In experiments on unstrained CoF2 (P42/mnm), the ordered moment is 2.57 μB (for Co, at a low temperature). With DFT (PBE), we obtain for rutile cobaltous fluoride (ε_biax = -2.4% in the (001) plane) a maximum local spin moment of 2.587 μ_B, an energy difference ΔE with respect to the unstrained lattice of 7.020 meV/atom and an average of the two in-plane principal stresses (tension taken as positive) of -3.531 GPa.
Calculations on hexagonal RbSr₂AsBr₂ (space group P6̄m2) with HSE03 yield a calculated E_g (direct) of 1.016 eV.
Calculations on tetragonal Cs₂SnPbCl₆ (cesium tin lead chloride) (space group P4/mmm) (ε_biax = -1% in the (001) plane) with DFT (PBEsol) yield an a-axis length of 5.512 angstrom, a lattice parameter c of 11.16 angstrom, a mass density of 3.939 g/cc, a mean nearest-neighbor separation of 2.982 angstrom, a shortest Cs nearest-neighbour distance of 3.893 angstrom and a largest Cs–ligand distance in the first coordination shell of 3.951 angstrom.
With DFT (PBE), we obtain for monoclinic Zr₃NiSi₄ (zirconium nickel silicide) (space group Pm) (constrained to the Ti₃NiSi₄ lattice) a DOS within ~0.2 eV of E_F of 0.419 states/eV per atom.
Calculations on IrPd2NiSi2 (space group P3m1) with PET-OMat-S (machine-learned potential) yield a ΔE_f of -0.50 eV atom⁻¹.
With DFT (PBEsol), we obtain for monoclinic SnSi₂O₆ (space group C2) (ε_biax = -1.5% in the (001) plane) an energy difference ΔE with respect to the unstrained lattice of 1.633 meV/atom and an average of the two in-plane principal stresses (tension taken as positive) of -0.909 GPa.
Calculations on orthorhombic ZrTeSe₅ (space group Amm2) with DFT (PBEsol) yield a mass density of 4.552 g/cc, a mean nearest-neighbor separation of 2.591 angstrom, an a-axis length of 4.800 angstrom, a cell parameter along the b axis of 5.472 angstrom, a lattice parameter c of 17.05 angstrom and an average Se-site bond length (first coordination sphere) of 2.644 angstrom.
Calculations on tetragonal Sr₂TiNbO₆ (strontium titanium niobium oxide) (space group P4/mmm) ((110) in-plane biaxial strain of -2.4%, no out-of-plane cell relaxation) with DFT (PBEsol) yield a DOS within ~0.2 eV of E_F of 0.177 states/eV per atom, an energy difference ΔE with respect to the unstrained lattice of 21.40 meV/atom and an average of the two in-plane principal stresses (tension taken as positive) of -11.79 GPa.
With GFN1-xTB (tight binding), we obtain for TiMoS4 (space group P-6m2) (remark: doubtful: it relaxed to a cell whose proportions differ from the given one's by over 8%; without LO-TO splitting) a highest optical phonon frequency at Γ of 396 cm⁻¹.
Calculations on hexagonal Ge₃Si₃N₈ (space group P6̄) (ε_biax = +1.6% in the (0001) plane) with PET-OMat-S (machine-learned potential) yield an energy difference ΔE with respect to the unstrained lattice of 8.035 meV/atom and an average of the two in-plane principal stresses (tension taken as positive) of 6.867 GPa.
With DFT (PBEsol), we obtain for monoclinic Mg₂CdZnS₄ (magnesium cadmium zinc sulfide) (space group Pm) a volume per atom of 22.2 Å³/atom.
In the lab, WO3 (phase not stated) shows a band gap of 2.8 eV (indirect, approximate). Calculations on rhombohedral tungstia (space group R3̄c) with GW (G₀W₀@PBEsol) yield a calculated E_g of 1.14 eV.
Calculations on rock-salt indium(II) telluride with DFT-LDA (remark: without LO-TO splitting) yield a highest optical phonon frequency at Γ of 93 cm⁻¹.
Calculations on monoclinic WMoTe₄ (tungsten molybdenum telluride) (space group P2₁/m) (+1.5% shear deformation between [100] and [010]) with PBE+D3(BJ) yield a mean nearest-neighbor separation of 2.735 angstrom, a shortest Mo nearest-neighbour distance of 2.701 angstrom and a largest Mo–ligand distance in the first coordination shell of 2.899 angstrom.
With PBE0@PBE, we obtain for a two-dimensional crystal of BiSb₃S₆ (uniaxially strained in-plane by +2%, normal to a shortest lattice vector, remaining dimensions unchanged) a calculated E_g (direct) of 2.977 eV.
With r2SCAN meta-GGA, we obtain for La2ScAlO6 (space group Fm-3m) (remark: doubtful) an orientationally averaged effective hole mass (harmonic average) of 1.015 m_e.